First-principles data

triclinic Sb2AsP9 (P1, No. 1) was studied in MS0, where its density of states within about 0.4 eV of the Fermi level equals 0.171 states/eV per atom.

Within HSE12s, orthorhombic Mn2Fe3 (Fmmm, No. 69) (P = 6 GPa) is found to have a magnetic moment of 3.56 μB/atom.

Within r²SCAN-L, tetragonal TiMoRu3Co3 (P-4m2, No. 115) is found to have a volume of 12.8 Å³/atom.

As measured, NiCuSb2 (P-3m1) has a volume of 18.26 Å³/atom (diffraction). Within PBEsol, trigonal NiCuSb2 (P-3m1, No. 164) is found to have a volume of 17.9 Å³/atom.

Within r²SCAN-L, MoHf2S6 (R-3) (remark: doubtful: it includes the strain energy of another functional's geometry) is found to have a formation energy of -1.36 eV/atom.

In experiments on Sc (P63/mmc), the volume is 24.97 Å³/atom (diffraction). hcp Sc (P63/mmc) was studied in LDA, where its volume equals 22.5 Å³/atom.

cubic Ta6AlGe (Pm-3, No. 200) was studied in HSE06, where its calculated band gap equals 0.00 eV.

orthorhombic V3MoSi2 (Cmmm, No. 65) was studied in PBEsol, where its lowest optical phonon at the zone centre (negative if imaginary) equals 127.1 cm⁻¹.